Simulation summary

When HfMnPd2 (I4/mmm) is calculated with r²SCAN, the calculated band gap is 0.00 eV.

When α-AgO3V is calculated with r²SCAN, the calculated band gap is 2.00 eV.

We ran GGA-PBE on Nd2O2Te (I4/mmm) (remark: 4f levels left out) and found that its calculated band gap is 1.58 eV.

We ran DD-RSH-CAM with spin-orbit coupling on HgNa2S4Si (I-4) and found that its calculated band gap is 4.07 eV.

When NiRh2Se4 (C2/m) is calculated with r²SCAN, the calculated band gap is 0.00 eV.

We ran HSE06 on CsNaI2 (P4/nmm) and found that its calculated band gap is 4.32 eV.

When SrCaOI2 (C2/m) is calculated with HSE06, the calculated band gap is 4.47 eV.

When Li2MgSe4Sn (Pmn21) is calculated with HSE06, the calculated band gap is 2.64 eV. Experiment gives it a band gap of 2.62 eV (orthorhombic diamond-like, powder, 300 K, UV-vis-NIR diffuse reflectance).

When B2GaNaO5 (Cc) is calculated with r²SCAN, the calculated band gap is 5.00 eV.

We ran HSE06 on tetragonal PbTiO3 (P4mm) and found that its calculated band gap is 3.21 eV.

When Li2O4W (C2/c) is calculated with HSE06, the calculated band gap is 6.60 eV. Measurements on Li2O4W (R-3) find an optical gap of 3.5 eV (indirect allowed Tauc fit, UV-Vis Kubelka-Munk Tauc plot).

When BiNa3O4 (P2/c) is calculated with HSE06, the calculated band gap is 2.71 eV. In experiments on it, the band gap is 2.61 eV (monoclinic, powder).

We ran HSE06 on BaO4Se (Pnma) and found that its calculated band gap is 6.26 eV.

When BaSTe (Cmcm) is calculated with GGA-PBE, the calculated band gap is 1.29 eV.

We ran HSE06 on AsF3Li6 (P4/nmm) and found that its calculated band gap is 1.14 eV.

We ran r²SCAN on CaTa4C5 (R-3m) and found that its calculated band gap is 0.00 eV.

We ran r2SCAN+U on FeHMn2O6 (P21) and found that its calculated band gap is 0.92 eV.

We ran r²SCAN on Fe2Si2U (I4/mmm) and found that its calculated band gap is 0.00 eV. As measured, it has a band gap of 0 eV (ThCr2Si2 type, a metal, no gap).

We ran HSE06 on 15R-SZn and found that its calculated band gap is 3.46 eV. In the lab, SZn (phase not stated) shows a band gap of 3.7 eV (bulk).

When GaH4Li (Imma) is calculated with r²SCAN, the calculated band gap is 4.44 eV.

We ran HSE06 on CdF2 (P42/mnm) and found that its calculated band gap is 4.98 eV. In the lab, CdF2 (Fm-3m) shows a band gap of 8.0 eV (approximate).

When Rb2SeBr2F4 (I4/mmm) is calculated with r2SCAN+rVV10, the calculated band gap is 2.13 eV.

When PbLa2Se4 (I-42d) is calculated with HSE06+D3, the calculated band gap is 2.44 eV. In experiments on PbLa2Se4 (I-43d), the band gap is 1.26 eV (p-type).

When Li2CuGaP2 (I-42d) is calculated with r2SCAN+rVV10, the calculated band gap is 1.08 eV.

When CuGeSc (P63mc) is calculated with r²SCAN, the calculated band gap is 0.00 eV.

When K2GeO3 (Cmc21) is calculated with r2SCAN+U, the calculated band gap is 3.79 eV.

When LaYGe3 (C2221) is calculated with r²SCAN, the calculated band gap is 0.00 eV.

When Cl6SnTl2 (Fm-3m) is calculated with HSE06, the calculated band gap is 3.47 eV.

We ran HSE06 on Ba2(OH)4·3H2O (Pm) and found that its calculated band gap is 6.36 eV.

When CrI6Mn2 (Pnnm) is calculated with r2SCAN+U+rVV10, the calculated band gap is 1.04 eV.

When L12 TiZn3 (Pm-3m) is calculated with GGA-PBE, the calculated band gap is 0.00 eV.

When FeKO2 (I-42d) is calculated with r²SCAN, the calculated band gap is 2.53 eV.